DFT results

When CuAlS2 (P3m1) is calculated with r²SCAN+D4 (remark: doubtful: it includes the strain energy of another functional's geometry), the formation energy per atom is -0.9 eV/atom.

When AgGaMgS$_{4}$Zn (I$\bar{4}$) is calculated with HSE, the electron effective mass is 0.22 m_0.

We ran PET-OMat-S (machine-learned potential) on Hg$_{2}$S$_{2}$Te$_{3}$Zn$_{3}$ (R3m) (-1% (10$\bar{1}$0) biaxial strain) and found that its average volume per atom is 28 Å³ per atom.

When CoV2O6 (C2/m) is measured, the saturation moment per atom is 0.5 μB (powder, in a saturating field, 2 K, SQUID-VSM). When CoV2O6 (C2/m) is calculated with r²SCAN, the total magnetic moment per atom is 0.3 μ_B/atom.

When AlGaN$_{2}$ (P3m1) (-1.2% (10$\bar{1}$0) biaxial strain) is calculated with HSE06+BSE, the BSE refractive index at 589 nm is 2.294.

We ran GGA-PBEsol on AlBCr$_{2}$ (P6$_{3}$/mmc) (under uniaxial strain of +0.8% in the [11$\bar{2}$0] direction) and found that its lowest Γ-point phonon frequency excluding acoustic modes (imaginary reported as negative) is 114.8 cm^-1.

When HNaSe (R$\bar{3}$m) is calculated with HSE, the calculated bandgap is 3.6 eV.

When ClNa (+2.4% (110) biaxial strain) is calculated with GGA-PBEsol, the E$_{strained}$ − E$_{unstrained}$ is 3.710 meV/atom and the direction-averaged in-plane stress σ$_{ip}$ (positive for tension) is 1.094 GPa.

We ran WC on SrCdZn (P4/nmm) and found that its N(E) within ~0.2 eV of E$_{F}$ is 0.671 states/eV per atom.

We ran SevenNet-l3i5 (machine-learned potential) on Al$_{2}$InLaPt$_{2}$ (P$\bar{3}$m1) and found that its B$_{0}$ is 100 GPa.

We ran GGA-PBEsol on As$_{8}$Cd$_{3}$Zn (P$\bar{3}$m1) and found that its average volume per atom is 21 Å³ per atom.

When AlAuTi (F$\bar{4}$3m) is calculated with DD-r²SCANH, the calculated bandgap is 1.0 eV.

When InKS (P2$_{1}$/m) (+3% (001) biaxial strain) is calculated with GGA-PBEsol, the E$_{strained}$ − E$_{unstrained}$ is 3.992 meV/atom and the direction-averaged in-plane stress σ$_{ip}$ (positive for tension) is 0.697 GPa.

We ran HSE on F$_{6}$InNaSr (P312) (in the unit cell of NaSrGaF$_{6}$) (remark: doubtful: two programs disagree under PBEsol) and found that its calculated bandgap is 8.0 eV.

We ran rVV10 on VMoSSe3 (P3m1) (on the lattice of TaMoSSe3) and found that its total magnetic moment per atom is 0.2 μ_B/atom.

When Al5N2PAs2 (R3m) is calculated with GGA-PBEsol, the lowest Γ-point phonon frequency excluding acoustic modes (imaginary reported as negative) is 47.94 cm^-1.

When V3Al (P4/mmm) is calculated with r²SCAN, the lowest Γ-point phonon frequency excluding acoustic modes (imaginary reported as negative) is 185.5 cm^-1.

When AsGa$_{3}$P$_{2}$ (Imm2) is calculated with PET-OMAD-S (machine-learned potential), the Θ$_{D}$ (elastic) is 365.4 K.

When C$_{6}$NbTi$_{5}$ (P$\bar{3}$m1) (uniaxial strain ∥ [0001]: +3%, transverse dimensions constant) is calculated with GFN1-xTB (tight binding), the lowest Γ-point phonon frequency excluding acoustic modes (imaginary reported as negative) is 87.06 cm^-1.

We ran CHGNet 0.3.0 (machine-learned potential) on Cl$_{5}$F$_{3}$Pd$_{2}$ (Cm) (-3.6% (001) biaxial strain) and found that its average volume per atom is 21 Å³ per atom.

Experimentally, unstrained Bi2Se3 (R-3m) has a volume of 28.38 Å³/atom (diffraction). When Bi$_{2}$Se$_{3}$ (P2$_{1}$/m) (-3% (100) biaxial strain) is calculated with GGA-PBEsol, the average volume per atom is 30 Å³ per atom.

When Hf2Pd3Pt3 (Fmmm) is calculated with optB86b-vdW, the formation energy per atom is -1.0 eV/atom.

We ran GGA-PBEsol on HfVW2 (F-43m) and found that its lowest Γ-point phonon frequency excluding acoustic modes (imaginary reported as negative) is 153.6 cm^-1 and its electronic mean free path ℓ at 300 K is 4.560 nm.

When Ni$_{2}$Si$_{2}$Ta (I4/mmm) is calculated with HSE, the N(E) within ~0.2 eV of E$_{F}$ is 0.262 states/eV per atom, the Hill-averaged shear modulus G$_{H}$ is 93.89 GPa, the polycrystalline Young's modulus (Hill) is 246.7 GPa, the C$_{11}$ is 300.7 GPa, the C$_{12}$ is 181.2 GPa and the C$_{13}$ is 170.1 GPa.